Formula & Symmetry & System & Functional & Remark & Highest-frequency Γ mode without LO–TO splitting [1/cm] & lab value \\
\hline
RbBe2F5 & C2 & - & r²SCAN+D4 & without LO-TO splitting & 973 & - \\
Ni$_{2}$Ga$_{2}$Al & P$\bar{3}$m1 & -1% (0001) biaxial strain & HSE06 & without LO-TO splitting & 368 & - \\
Ti$_{4}$AsInN$_{2}$ & P$\bar{6}$m2 & - & PBEsol & without LO-TO splitting & 583 & - \\
ordered Cs$_{0.5}$RbNa$_{1.5}$P & R$\bar{3}$m & at the lattice parameters of CsRb$_{2}$Na$_{3}$As$_{2}$ & HSE06 & without LO-TO splitting & 286 & - \\
Ca$_{2}$IrNi & R3m & - & HSE06+D3(BJ) & doubtful: the run may have ended in a false, metastable or unconverged electronic or spin state; without LO-TO splitting & 213 & - \\
hexagonal diamond Si & P63/mmc & +1% biaxial strain in the (11-20) plane & spline MEAM (force field) & without LO-TO splitting & 498 & unstrained Si (4-layer polytype, P63/mmc): highest zone-centre phonon 516 cm⁻¹ (powder, Raman at room temperature) \\
BaBi2O4 & C2/m & at 1.5 GPa & r²SCAN+D3(BJ) & without LO-TO splitting & 665 & - \\
MoRu$_{4}$Co & R3 & - & PBEsol & without LO-TO splitting & 251 & - \\
ordered La$_{3}$CuSi$_{0.5}$Ge$_{0.5}$Se$_{7}$ & P3 & -3.6% [1$\bar{1}$00] uniaxial strain & PBEsol & without LO-TO splitting & 424 & - \\
Sr$_{2}$CAs$_{2}$ClBr & Cm & -1.5% uniaxial deformation along [010], cell otherwise fixed & r²SCAN & without LO-TO splitting & 1123 & - \\
In2AlGaTe4 & I-42m & - & PBEsol & without LO-TO splitting & 318 & - \\
Sb$_{4}$O$_{4}$TeS & Cmmm & - & SevenNet-0 (machine-learned potential) & without LO-TO splitting & 408 & - \\
BiSe2 & Ibam & - & LDA & without LO-TO splitting & 160 & - \\
Rb$_{2}$WOCl$_{5}$ & I4mm & +0.75% [001] uniaxial strain & PET-OMat-S (machine-learned potential) & without LO-TO splitting & 875 & - \\
CGe2Si5 & I-42m & - & PET-OMat-S+D3(BJ) (machine-learned potential) & without LO-TO splitting & 674 & - \\
GeO$_{2}$ & C222$_{1}$ & - & PBEsol & without LO-TO splitting & 1031 & GeO2 (rutile-type, P42/mnm): highest zone-centre phonon 873 cm⁻¹ (300 K, micro-Raman spectroscopy) \\
Cs$_{3}$TaS$_{2}$Se$_{2}$ & Fmm2 & +2% (001) biaxial strain & PBEsol & without LO-TO splitting & 427 & - \\
ordered Ga$_{0.75}$Al$_{0.25}$Sb & P3m1 & - & r²SCAN & without LO-TO splitting & 324 & - \\
BaAs2Bi & C2/m & - & PBEsol & without LO-TO splitting & 219 & - \\
ordered CdS$_{0.4}$Te$_{0.6}$ & I$\bar{4}$m2 & - & r²SCAN & without LO-TO splitting & 255 & - \\
ordered Ca$_{2}$AsCl$_{0.5}$I$_{0.5}$ & R$\bar{3}$m & - & r²SCAN & without LO-TO splitting & 240 & - \\
Ta$_{2}$HfSiC$_{4}$ & P3m1 & - & HSE06 & without LO-TO splitting & 806 & - \\
Nb$_{6}$As$_{5}$P & P$\bar{6}$2m & - & MACE-MPA-0 (machine-learned potential) & without LO-TO splitting & 274 & - \\
scheelite-type BaWO4 & I41/a & at 4.5 GPa & PBEsol & without LO-TO splitting & 932 & BaWO4 (scheelite, I41/a) at ambient pressure: highest zone-centre phonon 926 cm⁻¹ (single crystal, 300 K, Raman scattering) \\
ordered Ta$_{0.375}$Nb$_{0.625}$ & P4/mmm & - & PBEsol & without LO-TO splitting & 211 & - \\
SbSO & I4/mmm & +2% uniaxial strain along [110], other dimensions held & AM05 & without LO-TO splitting & 500 & - \\
VTaRh6 & P4/mmm & - & PBEsol & without LO-TO splitting & 262 & - \\
GaSb & - & 1.5 GPa & vdW-DF3-opt2 & without LO-TO splitting & 222 & GaSb (F-43m): highest zone-centre phonon 226 cm⁻¹ (by Raman scattering, on a bulk sample) \\
BaSr$_{2}$MgSi$_{2}$O$_{8}$ & P$\bar{3}$m1 & - & HSE06 & without LO-TO splitting & 1021 & - \\
YSc4GaN6 & P-3m1 & - & LDA & without LO-TO splitting & 651 & - \\
PdAgN2 & P63/mmc & - & MACE-MPA-0 (machine-learned potential) & without LO-TO splitting & 531 & - \\
MgHfZnGa & Pmmm & - & HISS & without LO-TO splitting & 304 & - \\